Computed values

formula; symmetry; system; theory; remark; result; expt.
L12 Pt3In; Pm-3m; -; RPBE; -; lattice constant a 4.077 Å; a = 3.988 Å (diffraction)
Co(0001) (clean surface); -; ordered monolayer of the amine C6H7N (R-NH2 → RNH2*, R = phenyl), 3.81 × 10¹⁴ molecules/cm², 2 per cell; BEEF-vdW on rev-vdW-DF2 geometries; "this kind of calculation missed its lab check; such changes were mostly too negative"; change in work function on coating -1.99 eV; -
amorphous form of InGaZnO4; -; "O atom (bonded to 2 In, 1 Ga and 1 Zn; 3.04 Å from the defect) at an O vacancy holding one H (charge -1; as H on metal; the missing O was bonded to 1 In and 3 Ga; nearest metals Ga at 2.0 Å, Ga at 2.2 Å, Ga at 2.5 Å, In at 2.5 Å and In at 2.9 Å)"; HSE06 on r²SCAN geometries; "such values missed their lab check; a learned potential made the glass; metals trap two of the electrons, and in HSE06 such forms are almost never as stable as charge +1"; quadrupole coupling C_Q of ¹⁷O 3.75 MHz; -
hydrolytic cleavage of the silicon–oxygen bond of the SiO2 model compound Si(OH)2F-OSi(OH)3 facilitated by aqueous NH3; -; 3 additional explicit water molecules, 1 M etchant, associative mechanism; PBE0-D3(BJ)/SMD//B3LYP-D4; this method missed its lab check; "Gibbs energy barrier at 25 °C (largest rise from the reactants or any minimum reached first) 49.4 kJ/mol; log10 of the Eyring rate per bond in s⁻¹ (25 °C, 1 mol/L of etchant) 4.1"; -
F-loss channel forming WH⁻ in DEA to gaseous WHF; -; -; PBE0-D3(BJ)//ωB97X-D3(BJ); not checked against measurements; thermochemical threshold energy at 0 K 4.74 eV; -
a stack of SiO2 on Si3N4 (model 2); -; interface 2; hybrid DFT (HSE06); "one small model of the interface; this method missed its lab check"; "valence band offset (VBM of amorphous Si3N4 less that of amorphous SiO2) 2.62 eV; conduction band offset (CBM of amorphous SiO2 less that of amorphous Si3N4) 0.41 eV"; -
α-quartz silica; -; potassium at an interstitial site, net magnetization 1 μB (q = 0), 0 μB (q = -1), metastable geometry for q = -1; HISS; "one charge is never the lowest (negative U); one vibration describes it poorly; such barriers missed their lab check, and real ones can be far lower"; "classical capture barrier from the configuration-coordinate curves (electron capture at charge 0) 0.19 eV; Marcus capture barrier (electron capture at charge 0) 0.16 eV; Marcus capture barrier (hole capture at charge -1) 1.63 eV"; -
reaction Ru(acac)2(CO)2* + O* → Ru(CH3C(O)CHC(CH2)O)(acac)(CO)2* + OH* on Ru(0001); -; acac: acetylacetonate; harmonic transition-state theory on RPBE//rev-vdW-DF2; -; "log10 of the forward rate constant in s⁻¹ (200 °C, per site at unit coverages) 3.2; log10 of the forward rate constant in s⁻¹ (300 °C, per site at unit coverages) 4.9; log10 of the forward rate constant in s⁻¹ (400 °C, per site at unit coverages) 6.1; log10 of the backward rate constant in s⁻¹ (300 °C, per site at unit coverages) 3.4"; -
zircon-type hafnium silicate; -; hafnium vacancy defect, charge -3, spin 1/2, about Cs symmetry, nucleus: Hf with 8 O at 2.08 to 2.30 Å, 4.23 Å from the atom with the most spin; hybrid DFT (HSE06); this charge is never the stable one; net spin on the atom (in its Voronoi cell) 0.000 electrons; -
an isolated pair of neutral Ca and Cs atoms; -; lowest electronic state found, head-on collision, by centre-of-mass energy; scalar-relativistic MP2; "not checked against measurements; less sure, as one determinant describes the pair poorly"; distance of closest approach (at 10 eV) 1.958 Å; -
zinc-blende GaAs; F-43m; interstitial H, charge -1, no free-carrier scattering, 1e20 defects/cm³; HSE06 (partly with r²SCAN force constants) + T-matrix and Boltzmann transport; "the same calculation in r2SCAN missed its lab check on dopants that give free carriers; the defect's scattering is probably a little low; from a small supercell, whose images affect the defect strongly"; "lattice thermal conductivity at 200 K 35.2 W/(m K); lattice thermal conductivity at 400 K 20.3 W/(m K); lattice thermal conductivity at 600 K 14.3 W/(m K)"; -
gas-phase dissociative electron attachment e⁻ + Se(OH)(OiPr) → Se(OH) + OiPr⁻; -; -; PBE0-D3(BJ)//ωB97X-D3(BJ); not checked against measurements; thermochemical threshold energy at 0 K 0.76 eV; -
adsorbate-free Cu (111) facet; -; O atom (bonded to Ru) of intact adsorbed RuO4, adsorbate coverage of 1.14 per nm²; RPBE ΔSCF on r²SCAN+rVV10 geometries; "its lab check passed, but had no case like this; a charge-transfer final state, so the main line may lie higher"; core-level O 1s binding energy (from the Fermi level, calibrated to one measured line) 529.67 eV; -
amorphous indium gallium zinc oxide with an atomic ratio of In:Ga:Zn = 1:2:1; -; "In atom (bonded to 5 O; 2.64 Å from the defect) at interstitial H (charge -1; as a hydroxyl; nearest metals Ga at 2.3 Å, Zn at 2.3 Å, In at 2.6 Å, Ga at 2.8 Å and Ga at 3.0 Å)"; DFT (r2SCAN); "such values missed their lab check, which had only other elements; a learned potential made the glass; it may ionize in a larger cell; metals trap two of the electrons, and in HSE06 such forms are almost never as stable as charge +1"; "quadrupole coupling C_Q of ¹¹⁵In 322 MHz; field-gradient asymmetry η 0.72"; -
the gas-phase reaction Si(nPr)(OMe)3 → Si(OMe)3 + nPr; -; -; a collision-limit estimate on PBE0-D3(BJ); not checked against measurements; "log10 of an upper bound on the high-pressure rate constant in s⁻¹ (200 °C) -21.0; log10 of an upper bound on the high-pressure rate constant in s⁻¹ (300 °C) -13.8; log10 of an upper bound on the high-pressure rate constant in s⁻¹ (400 °C) -8.7"; -
HfO2:Ce (Pca2₁, Ce on 9.38% of cation sites); -; fully relaxed, one Hf29Ce3O64 special quasirandom structure (SQS), single-domain, x_1 along the long axis and x_3 along P, with P referenced to fluorite; r²SCAN+rVV10; -; "clamped-ion piezoelectric constant e33 0.62 C/m²; internal-strain part of the piezoelectric constant e33 -2.17 C/m²; clamped-ion elastic constant C33 441 GPa"; -
electron ionization of gaseous FeF(CO)2 with neutral loss of FeF(CO) to leave CO⁺ and 2 free electrons; -; -; ωB97M-V//ωB97X-D3(BJ); "not checked against measurements; a ground state's spin is unsure"; thermochemical threshold energy at 0 K 14.95 eV; -
Al in place of Hf at the 180° domain wall on (010) in polar orthorhombic (Pca21) HfO2; -; with the tetragonal pattern reversed and the polar layers in register, which is locally Pbca, at +1% biaxial strain across the polar axis, charge -1, defect at (0, 0, 0) of the non-polar parent's cell, one defect per 53 Å² of wall, wall moving with oxygen crossing the cation plane; PBEsol on r²SCAN+rVV10 geometries; not checked against measurements; barrier for the same area of wall without the defect 0.836 eV; -
0°-aligned HfS2-on-ZrS2 heterobilayer in the AbC AbC registry; -; bottom-up stacking notation, uppercase anions, strained into a commensurate 1×1 cell; rev-vdW-DF2; not checked against measurements; "electrostatic potential step (vacuum above minus below) 35.8 mV; interlayer shear mode of rigid layers 19.3 cm-1; interlayer breathing mode of rigid layers 37.5 cm-1"; -
gaseous RhH2F; -; name: fluorodihydridorhodium; B2GP-PLYP-D3(BJ)//ωB97X-D3(BJ); "not checked against measurements; a species has a lower, rearranged form; a ground state's spin is unsure"; adiabatic ionization energy (the cation is rearranged) 9.38 eV; -
diamond (carbon); -; nickel at an interstitial site, in the energetically most favorable arrangement on its migration route; hybrid DFT (HSE06); the same calculation in r2SCAN missed its lab check; "lowest principal value of the elastic dipole (positive if it expands the crystal) (charge 0) 25.6 eV; middle principal value of the elastic dipole (positive if it expands the crystal) (charge 0) 55.0 eV; highest principal value of the elastic dipole (positive if it expands the crystal) (charge 0) 55.0 eV"; -
gas-phase reaction RuHI2 → RuI + HI; -; -; ωB97M-V//PBE0-D3(BJ); "not checked against measurements; the saddle lies below the separated products; unsure, as CCSD(T) disagrees"; "activation enthalpy at 298 K (one step) 106.4 kJ/mol; Gibbs energy of activation at 298 K and 1 bar (one step) 103 kJ/mol; Gibbs energy of activation at 500 K and 1 bar (one step) 102 kJ/mol; Gibbs energy of activation at 700 K and 1 bar (one step) 101 kJ/mol"; -
monoclinic gallium(III) oxide; -; manganese substituting for gallium, charge 0, spin 2, on the Ga site with 6 O at a mean 2.00 Å, about C1 symmetry, nucleus: Ga with 4 O at 1.83 to 1.87 Å, 3.31 Å from the atom with the most spin; PBEsol on HSE06 geometries; -; "quadrupole coupling eQVzz/h of ⁶⁹Ga 15.6 MHz; net spin on the atom (in its Voronoi cell) 0.006 electrons"; -
the gas-phase dissociation SrF2⁻ → SrF⁻ + F; -; -; ωB97M-V//ωB97X-D3(BJ); not checked against measurements; dissociation energy at 0 K 5.62 eV; -